formula & symmetry & theory & heat of formation [eV/atom] & measured \\
\hline
Cr₃MnAl₂ & No. 99 & DFT (PBEsol) & -0.16 & - \\
AgZrNS & No. 31 & r2SCANh & -1.28 & - \\
La₂CoTiS₅ & No. 58 & r2SCAN+rVV10 & -1.90 & - \\
Ti2NbCr3Si3 & Amm2 & DFT (r2SCAN) & -0.52 & - \\
LaCr₃As₃ & No. 11 & r2SCAN+rVV10 & -0.66 & - \\
La₄NiSb₅ & No. 14 & r2SCAN+rVV10 & -1.24 & - \\
BaGe₂O₄ & No. 14 & DFT (r2SCAN) & -2.12 & - \\
Ge3MoO6 & P-1 & r2SCAN+U & -1.70 & - \\
beta-Mg₂Si & - & DFT (r2SCAN) & -0.20 & formation enthalpy -67 kJ/mol, or -0.23 eV/atom \\
Zn₂MoO₅ & No. 19 & DFT (r2SCAN) & -1.86 & - \\
CaTiVCoCu & No. 44 & DFT (r2SCAN) & 0.16 & - \\
NbVO₄F₂ & No. 194 & r2SCAN+rVV10 & -2.72 & - \\